formula & space group & system & method & remark & result & experimental value \\
\hline
hexagonal vanadium diboride & - & uniaxially strained by +1.5% along [0001] & DFT-r2SCAN & - & volume per atom 7.8 A^3/atom & unstrained VB2 (P6/mmm): volume 7.93 Å³/atom (295 K, diffraction) \\
TiRhAl2 & P-6m2 & - & DFT-r2SCAN & without LO-TO splitting & highest phonon wavenumber at q = 0 (without LO–TO splitting) 351 cm-1 & - \\
GaZnZr & C2/m, monoclinic & - & BEEF-vdW & - & heat of formation -0.45 eV/atom & - \\
ZnLaGe$_2$Si & I4mm, tetragonal & - & MACE-MPA-0 (machine-learned potential) & - & G$_{VRH}$ 13.02 GPa; Hill-averaged Young's modulus 36.72 GPa; elastic modulus C$_{11}$ 86.01 GPa; elastic modulus C$_{12}$ 68.88 GPa; elastic modulus C$_{13}$ 50.52 GPa; elastic modulus C$_{33}$ 98.08 GPa & - \\
YScCS & P63mc & - & DFT-PBEsol & - & density of states within about 0.2 eV of the Fermi energy 0.064 states/eV per atom; G$_{VRH}$ 83.10 GPa; Hill-averaged Young's modulus 203.1 GPa; elastic modulus C$_{11}$ 224.8 GPa; elastic modulus C$_{12}$ 72.38 GPa; elastic modulus C$_{13}$ 61.60 GPa & - \\
Ca3WO6 & C2/m & - & AK13 & doubtful & m$_h$* (harmonic average over directions) 6.404 m0 & - \\
Cu$_2$ThK$_2$S$_4$ & C2/m, monoclinic & under 3 GPa pressure & DFT-r2SCAN & - & lowest Γ-point phonon frequency excluding acoustic modes (imaginary reported as negative) 80.03 cm-1 & - \\
InTlS & P3m1, trigonal & - & DFT-r2SCAN & doubtful & density of states within about 0.4 eV of the Fermi energy 0.182 states/eV per atom & - \\
Sn$_2$V$_5$Nb & P$\bar{4}$m2, tetragonal & - & DFT-r2SCAN & - & volume per atom 15.7 A^3/atom & - \\
AlGaBSb$_3$ & C222$_1$, orthorhombic & - & TASK & - & conduction-band effective mass 0.17 m0 & - \\
CaMg3Rh4N4 & I-42m & - & DFT-r2SCAN & - & density 5.796 g/cm3; average nearest-neighbor distance ⟨d$_{NN}$⟩ 2.020 Å; unit-cell parameter a 5.256 Å; unit cell dimension c 12.04 Å; mean Ca–neighbor distance (4 nearest neighbors) 2.518 Å; mean Mg–neighbor distance (4 nearest neighbors) 2.351 Å & - \\
AgLa$_2$NaTe$_4$ & P2/m, monoclinic & - & DFT-PBEsol & doubtful & average high-frequency dielectric constant 9.678; zero-frequency electronic refractive index (directional average) 3.111 & - \\